Simulation summary

monoclinic indium gallium arsenide InGa3As4 (Pm, monoclinic); GGA-PBEsol; V/N: 24.0 Å³/atom
rhombohedral Zn5S4Te (R3m, rhombohedral), at 3 GPa; r²SCAN (remark: without LO-TO splitting); highest phonon wavenumber at q = 0 (without LO–TO splitting): 356 1/cm
monoclinic Pb6S3Se2Te (C2/m, monoclinic); GGA-PBEsol; GH: 30.12 GPa; VRH-averaged elastic modulus E: 76.29 GPa; Poisson's ratio (Voigt–Reuss–Hill average): 0.266; longitudinal sound velocity vl (polycrystalline): 3.420 km/s; polycrystalline transverse sound velocity: 1.930 km/s
rhombohedral InAl4P3As2 (R3m, rhombohedral), at 1.5 GPa; r²SCAN (remark: without LO-TO splitting); highest phonon wavenumber at q = 0 (without LO–TO splitting): 473 1/cm
33R-SiC (R3m), -0.5% biaxial strain in the (11-20) plane; GGA-PBEsol; lowest ω_opt(Γ) (< 0 if imaginary): 81.84 1/cm; average electronic part of the relative permittivity: 7.163; mean long-wavelength refractive index: 2.676; vs experiment: unstrained SiC (3C, F-43m): electronic permittivity = 6.52 (300 K); unstrained SiC (phase not stated): refractive index = 2.68 (average index)
trigonal lithium yttrium silver phosphide LiYAg2P2 (P-3m1, trigonal); MACE-MPA-0 (machine-learned potential); C44: 35.77 GPa; Poisson's ratio (Voigt–Reuss–Hill average): 0.316; longitudinal sound velocity vl (polycrystalline): 4.834 km/s; polycrystalline transverse sound velocity: 2.509 km/s; elastic Debye temperature θD: 320.5 K
tetragonal lanthanum palladium nickel phosphide LaPdNiP2 (I-4m2, tetragonal); r²SCAN; c-axis resistivity–mean free path product: 13.38 10⁻¹⁶ Ω m²
tetragonal intermetallic HfZrZnGa (I-4m2, tetragonal); MS-B86bl; formation energy from the elements: -0.40 eV per atom
monoclinic In4PbGe3Te4 (Cm, monoclinic); rVV10; incompressibility: 28 GPa
cubic intermetallic In3PtSn8 (Pm-3m, cubic); GGA-PBEsol; V/N: 27.8 Å³/atom
monoclinic gold tin bismuth antimonide Au3Sn6BiSb2 (C2/m, monoclinic), uniaxial [001] strain of -1.5%; r²SCAN; cell length a: 7.427 angstrom; b: 12.74 angstrom; unit-cell parameter c: 7.012 angstrom; density: 9.350 g/cc; mean nearest-neighbour (NN) spacing: 2.882 angstrom; d_min(Sn–first shell): 2.798 angstrom
3R-molybdenum diselenide, uniaxial [11-20] strain of -1%; rVV10 (remark: without LO-TO splitting); highest phonon wavenumber at q = 0 (without LO–TO splitting): 329 1/cm; vs experiment: MoSe2 (2H, P63/mmc): highest zone-centre phonon = 353 cm⁻¹ (few layers, film, 2 layers, 300 K, confocal Raman)